- Ce2CuAgO2S2 in P21/m, 2 + 2 superlattice: r2SCAN net magnetic moment μ 0.22 μB/atom
- UOTe in P4/nmm: PBEsol net magnetic moment μ 0.66 μB/atom
- rhombohedral SmInTe2 in No. 166: PBEsol+SOC net magnetic moment μ 1.37 μB/atom
- tetragonal TiCo2Pt in No. 123: BEEF-vdW net magnetic moment μ 0.43 μB/atom
- Ir2Co3Ni3 in Pmm2, 1 + 1 superlattice: PBEsol net magnetic moment μ 0.97 μB/atom
- tetragonal Zn2VSe2S2 in No. 81, 2:2 superlattice: optPBE-vdW net magnetic moment μ 0.14 μB/atom
- CrCu3 in Pm-3m: LDA (remark: not the ground state) net magnetic moment μ 1.00 μB/atom
- orthorhombic FeAuGa2 in No. 51: PBEsol net magnetic moment μ 0.25 μB/atom
- trigonal Ni3Pd3Cd2 in No. 164, 2:2 superlattice: PBEsol net magnetic moment μ 0.23 μB/atom
- Cr2HfZrTa2C6 in Pmn21, 2 + 2 superlattice: r2SCAN (remark: not the ground state) net magnetic moment μ 0.40 μB/atom
- MnNiAl2 in P4/mmm: PBEsol net magnetic moment μ 0.52 μB/atom; vs lab value: Ni0.5Mn0.5Al (alloy, Pm-3m): saturation moment per atom 0.385 μB (4 K, vibrating sample magnetometry)
- monoclinic SrCaVO3 in No. 10, 1:1 superlattice: HSE06 (remark: not the ground state) net magnetic moment μ 0.50 μB/atom